Computed values

Zn+Ti co-substituted AlN in the zinc blende structure (cation site fractions: Zn 4.17%, Ti 4.17%), stress-free, one quasi-random Al44Zn2Ti2N48 cell by PBEsol (remark: not checked against measurements) → unit-cell parameter a 4.393 Å
calcium-doped HfO2 in the polar Pca2_1 phase, Ca on 3.12% of cation sites with compensating V_O on 1.56% of O sites, (111) film at -3% biaxial strain, one quasi-random Hf31CaO63 cell by LDA (remark: not checked against measurements) → unit-cell parameter a 5.120 Å, b-axis length 4.933 Å, cell parameter c 4.972 Å
gadolinium-doped wurtzite AlN (25% of cation sites), stress-free, one quasi-random Al36Gd12N48 cell by HSE06 (remark: not checked against measurements) → unit-cell parameter a 3.292 Å, cell parameter c 5.163 Å
yttrium-doped wurtzite GaN (33.3% of cation sites), (0001) film at +1% biaxial strain, one quasi-random Ga32Y16N48 cell by r2SCAN+rVV10 (remark: not checked against measurements) → unit-cell parameter a 3.432 Å, cell parameter c 5.240 Å
layered hexagonal (held flat) AlN with Mg on 16.7% of the cation sites and Ta on 8.33% of the cation sites, clamped to the wurtzite phase's (0001) plane at 0% biaxial strain, one quasi-random Al36Mg8Ta4N48 cell by PBEsol (remark: not checked against measurements) → unit-cell parameter a 3.189 Å, cell parameter c 4.426 Å
(Mg, Ti)-codoped AlN in the rocksalt structure (12.5% and 12.5% of cation sites, respectively), stress-free, one quasi-random Al36Mg6Ti6N48 cell by r2SCAN+rVV10 (remark: not checked against measurements) → unit-cell parameter a 4.097 Å
8-formula-unit SrTiO3 perovskite supercell with 2 La substituted for Sr and 2 Sc for Ti, one quasi-random cell, stress-free, space group Cc, pseudocubic axes a ≤ b ≤ c by LDA (remark: not checked against measurements; its symmetry isn't settled) → cell parameter a 3.893 Å, cell length b 3.893 Å, unit-cell edge length c 3.895 Å, formula unit volume V_fu 59.02 Å^3, mean interoctahedral B–X–B bond angle 163.3 °, largest deviation of α, β or γ from 90° 0.2 °
AlN, layered hexagonal, buckling suppressed by constraint, Gd dopant on 33.3% of cation sites, clamped to the wurtzite phase's (0001) plane at 0% biaxial strain, one quasi-random Al32Gd16N48 cell by r2SCAN (remark: not checked against measurements) → unit-cell parameter a 3.356 Å, cell parameter c 5.149 Å
wurtzite AlN with 16.7% Mg and 16.7% Ti on the cation sublattice, (0001) film at -3% biaxial strain, one quasi-random Al32Mg8Ti8N48 cell by r2SCAN (remark: not checked against measurements) → unit-cell parameter a 3.094 Å, cell parameter c 5.139 Å
ZrO2:(La,F) in the polar Pca2₁ phase, 6.25% cation-site La and 3.12% anion-site F, stress-free, one quasi-random Zr30La2O62F2 cell by r2SCAN+rVV10 (remark: not checked against measurements) → unit-cell parameter a 5.308 Å, b-axis length 5.104 Å, cell parameter c 5.130 Å
rutile TiO2 with 2 Al for Ti and 2 F for O in 8 formula units, lowest arrangement found, stress-free, space group Cm, the ideal rutile cell's axes a ≤ b by LDA (remark: not checked against measurements) → cell parameter a 4.532 Å, cell length b 4.532 Å, unit-cell edge length c 2.894 Å, formula unit volume V_fu 29.70 Å^3, largest deviation of α, β or γ from 90° 1.6 °
lanthanum-doped Hf0.5Zr0.5O2 in the polar Pca2_1 phase, La on 6.25% of cation sites with compensating V_O on 1.56% of O sites, (111) film at -2% biaxial strain, one quasi-random Hf15Zr15La2O63 cell by PBEsol (remark: not checked against measurements) → unit-cell parameter a 5.224 Å, b-axis length 5.038 Å, cell parameter c 5.091 Å
D023 Al3Zr (space group I4/mmm), D023 structure by PBEsol → a-axis lattice constant 3.9855 Å, cell parameter along the c axis 17.174 Å; vs experimental value: a = 4.016, c = 17.32 Å (tetragonal)
beta-AlNi by r2SCAN → a-axis lattice constant 2.864 Å; vs experimental value: a = 2.887 Å (B2)
superlattice built from repeated rutile TiO2/GeO2 (110) bilayers, 1 and 1 cation planes in turn, stress-free, space group Pmmm, the ideal rutile cell's axes a ≤ b by LDA (remark: not checked against measurements) → cell parameter a 4.486 Å, cell length b 4.486 Å, unit-cell edge length c 2.881 Å, formula unit volume V_fu 28.99 Å^3, largest deviation of α, β or γ from 90° 0.1 °
perovskite SrTiO3 with 2 La for Sr and 2 Ga for Ti in 8 formula units, one quasi-random cell, stress-free, space group Cm, pseudocubic axes a ≤ b ≤ c by PBEsol (remark: not checked against measurements) → cell parameter a 3.871 Å, cell length b 3.894 Å, unit-cell edge length c 3.894 Å, formula unit volume V_fu 58.71 Å^3, mean interoctahedral B–X–B bond angle 166.9 °, largest deviation of α, β or γ from 90° 0.3 °
zincblende Al0.75Sc0.25N with 6.25% Hf and 2.08% charge-compensating vacancies on the cation sublattice, stress-free, one quasi-random Al32Sc12Hf3N48 cell by r2SCAN+rVV10 (remark: not checked against measurements) → unit-cell parameter a 4.533 Å
ZB Al0.75Sc0.25N:Zn,O (8.33% of cations replaced by Zn, 8.33% of anions by O), stress-free, one quasi-random Al32Sc12Zn4N44O4 cell by r2SCAN+rVV10 (remark: not checked against measurements) → unit-cell parameter a 4.502 Å
layered hexagonal (held flat) AlN with Sc on 41.7% of the cation sites, clamped to the wurtzite phase's (0001) plane at +2% biaxial strain, one quasi-random Al28Sc20N48 cell by r2SCAN+rVV10 (remark: not checked against measurements) → unit-cell parameter a 3.374 Å, cell parameter c 4.406 Å
gadolinium-doped Hf0.5Zr0.5O2 in the polar Pca2_1 phase, Gd on 6.25% of cation sites with compensating V_O on 1.56% of O sites, (111) film at -2% biaxial strain, one quasi-random Hf15Zr15Gd2O63 cell by r2SCAN (remark: not checked against measurements) → unit-cell parameter a 5.232 Å, b-axis length 5.039 Å, cell parameter c 5.090 Å
Cu3Au-type Ir3Ta by r2SCAN → a-axis lattice constant 3.899 Å; vs experimental value: a = 3.886 Å (diffraction)
layered hexagonal AlN with Hf donors on 18.8% of the cation sublattice and compensating metal-site vacancies on 6.25% of it, flat layers imposed, stress-free, one quasi-random Al36Hf9N48 cell by PBEsol (remark: not checked against measurements) → unit-cell parameter a 3.387 Å, cell parameter c 4.270 Å
rock-salt ZnO doped with 41.7 at.% Cd (cation basis), stress-free, one quasi-random Zn28Cd20O48 cell by LDA (remark: not checked against measurements) → unit-cell parameter a 4.418 Å
cubic Cu (space group Fm-3m), under a constant hydrostatic pressure of 8 GPa by PBEsol → a-axis lattice constant 3.512 Å; vs experimental value: Cu (fcc, Fm-3m) at ambient pressure: a = 3.61 Å (298 K)